Simulation summary

MgHg3S2Se2 (space group R3m) / MACE-MPA-0 (machine-learned potential) / min. optical phonon freq. at Γ (imag. as negative) 21.16 cm^-1
Ta2NbMoSe8 (space group Pmm2) / r²SCAN+rVV10 / enthalpy of formation -0.89 eV/atom
FeAlSn (space group I4mm), +0.75% biaxial strain in the (001) plane / PBEsol / lattice strain Δd/d0 of the (001) planes -0.890 %
BaRuNi3O8 (space group R-3m) / PBEsol / density of electronic states g(E) within roughly 0.4 eV on either side of the Fermi level 0.738 states/eV per atom / spin polarisation in the vicinity of the Fermi level 20.96 % / max. atomic spin moment ms 0.227 μ_B
Co4Pd (space group R-3m), NSP calculation / LDA / density of electronic states g(E) within roughly 0.2 eV on either side of the Fermi level 2.344 states/eV per atom
TaGe2 (space group C2/m) / SOGGA / cell volume per atom 17.1 A^3/atom; vs experiment: TaGe2 (P6222): volume = 15.79 Å³/atom (diffraction)
MnFe8Pt3Pd4 (space group P4mm) / PBEsol / stiffness matrix element C13 154.1 GPa / stiffness matrix element C33 278.4 GPa / stiffness matrix element C44 123.5 GPa / max. atomic spin moment ms 3.022 μ_B / VRH Poisson's ratio 0.294 / longitudinal acoustic velocity (polycrystalline average) 5.277 km/s
NaLiMnS2 (space group Cm) / r²SCAN+rVV10 / max. atomic spin moment ms 4.251 μ_B
NbAuAl (space group P63/mmc) / SCAN / cell volume per atom 16.4 A^3/atom
Ca6Fe2O (space group Fm-3m) / r2SCAN (remark: doubtful: the run may have ended in a false, metastable or unconverged electronic or spin state) / cell volume per atom 26.8 A^3/atom
Hg2PoTe (space group P4/mmm), +3% uniaxial strain along [110], other dimensions held / HSE12 / density of electronic states g(E) within roughly 0.2 eV on either side of the Fermi level 0.457 states/eV per atom / mean Fermi velocity ⟨vF⟩ 7.729 10⁵ m/s / uniaxial tensile stress (negative in compression) 2.445 GPa
Cs2CoH4 (space group I4/mmm) / PBEsol / net magnetization 0.14 μ_B/atom
Co7Cu (space group Fm-3m), with the lattice vectors of Pd7Cu / PBEsol / net magnetization 1.58 μ_B/atom
Ti2FeCo (space group P4/mmm) / r²SCAN+SOC / net magnetization 0.23 μ_B/atom
KAlTe2 (space group P42/m), +1.5% (001) biaxial strain / HSE06 / cell volume per atom 51.1 A^3/atom
LuAgSSe (space group C2/m) / PET-OMat-S+D3(BJ) (machine-learned potential) / GH 16.84 GPa / Hill-averaged Young's modulus 45.67 GPa / VRH Poisson's ratio 0.356 / longitudinal acoustic velocity (polycrystalline average) 3.261 km/s / isotropic aggregate VS 1.542 km/s / Debye temperature from elastic constants 181.4 K
ScTiCu (space group P-62m) / BEEF-vdW (remark: doubtful: it includes the strain energy of another functional's geometry) / enthalpy of formation -0.03 eV/atom
NbW (space group I41/amd) / LDA / density of electronic states g(E) within roughly 0.4 eV on either side of the Fermi level 0.712 states/eV per atom
BaCaPb (space group P4/nmm) / N12 / GH 12.84 GPa / Hill-averaged Young's modulus 32.45 GPa / stiffness matrix element C11 41.74 GPa / stiffness matrix element C12 10.44 GPa / stiffness matrix element C13 15.93 GPa / stiffness matrix element C33 38.11 GPa
Ta5Mo (space group P-3m1) / EAM (force field) (remark: without LO-TO splitting) / top zone-centre optical mode 190 cm^-1
Ruddlesden-Popper strontium orthotitanate, +1.5% (001) biaxial strain / PBEsol / mh* (harmonic average over directions) 1.481 m_e / strain energy per atom 4.632 meV/atom / mean in-plane stress σ∥ (positive = tensile) 3.775 GPa
NiIn4 (space group Im-3m) / HSE06 / bulk elastic modulus 63 GPa
Sr2HfTiO6 (space group P4/mmm), pressurized to 2.5 GPa / HSE06 / unit cell dimension a 4.002 Å / c-axis length 7.934 Å / crystallographic density Dx 6.503 g cm⁻³ / average nearest-neighbor distance 2.122 Å / min. Sr–1NN distance 2.753 Å / maximum first-shell Sr–neighbour separation r_max 2.884 Å
TiPt2S5Se (space group Cm), +0.75% [100] uniaxial strain / rev-vdW-DF2 / strain energy per atom 0.029 meV/atom / uniaxial tensile stress (negative in compression) 0.194 GPa
Gd8Hf2CuSb5 (space group I422) / PBE+U / unit cell dimension a 11.95 Å / c-axis length 5.883 Å
ScZn2SbO6 (space group R3) / HSE12s / computed smallest direct gap 4.822 eV
r-boron monosulfide (space group R-3m) / r²SCAN+rVV10 / enthalpy of formation -0.54 eV/atom
CaGa2Sb (space group P4/mmm) / HSE06 (remark: doubtful) / mean Fermi velocity ⟨vF⟩ 7.080 10⁵ m/s
BaPd2S4 (space group P21/m), +1.6% (001) biaxial strain / r2SCAN / CBM effective mass 1.02 m_e
V3Se (space group I-42m), +4.5% [001] uniaxial strain / HISS / density of electronic states g(E) within roughly 0.4 eV on either side of the Fermi level 0.452 states/eV per atom
CrTiN2 (space group Cm) / r2SCAN (remark: doubtful: it includes the strain energy of another functional's geometry) / enthalpy of formation -1.22 eV/atom
CoRuAs2 (space group P21/m) / r2SCAN / average first-shell bond length around the As site 2.525 Å